Simulation summary

Compound; Symmetry; Functional; Remark; Result; measured
Fe1 La4 Sb2 Se10; No. 57; r²SCAN0; in its own antiferromagnetic order; magnetic moment per atom 0.0 μB per atom; -
beta-GaS; No. 194; PBE+D3; -; electronic contribution to the dielectric constant 6.49; electronic permittivity = 7.2 (in the basal plane, at 295 K, by far-infrared transmission, on a single crystal)